First-principles data

We ran r2SCAN on LaYO3 in P3m1 and found that its bulk modulus is 133 GPa. When Y₄PS₃ in Pm-3m, No. 221 is calculated with PBEsol, the bulk modulus is 103 GPa. We ran MACE-MPA-0 (machine-learned potential) on RuNiCuAl3 in P3m1 and found that its bulk modulus is 164 GPa. When SnSi₂Ge₃ in P3m1, No. 156 is calculated with PBE, the bulk modulus is 60 GPa. When TiPN3 in Amm2 is calculated with PBEsol, the bulk modulus is 184 GPa. We ran SevenNet-0 (machine-learned potential) on GaAlO₃ in R3m, No. 160 and found that its bulk modulus is 187 GPa. We ran PBEsol on YSc₂In₂N₅ in P-1, No. 2 and found that its bulk modulus is 186 GPa. We ran PBEsol on zinc-blende CdS in F-43m and found that its bulk modulus is 61 GPa. Measurements on CdS (P63mc) find a bulk modulus of 64.3 GPa. When calcium titanium oxide in Pm-3m, No. 221 (keeping the SrTiO₃ lattice) is calculated with optB88-vdW, the bulk modulus is 151 GPa. When unstrained CaTiO3 (Pnma) is measured, the bulk modulus is 167.1 GPa (polycrystal, pulse-echo ultrasonics). When pyrite-type ruthenium diselenide is calculated with LDA, the bulk modulus is 168 GPa. We ran CHGNet 0.3.0 (machine-learned potential) on wurtzite gallium(III) arsenide in P6₃mc, No. 186 and found that its bulk modulus is 26 GPa. In experiments on GaAs (cubic, F-43m), the bulk modulus is 75 GPa. When RuNiAl₂ in P4/mmm, No. 123 is calculated with MACE-MPA-0 (machine-learned potential), the bulk modulus is 176 GPa. When RhAl3 in Pm-3m is calculated with LDA, the bulk modulus is 155 GPa. When chloromagnesite (magnesium dichloride) is calculated with PET-OMAD-S+D3(BJ) (machine-learned potential), the bulk modulus is 26 GPa. When Ge₂Si in Cmcm, No. 63 is calculated with GFN1-xTB (tight binding), the bulk modulus is 74 GPa. We ran PBEsol on SnSi₂ in P-3m1, No. 164 (keeping the GeSi₂ lattice) and found that its bulk modulus is 130 GPa.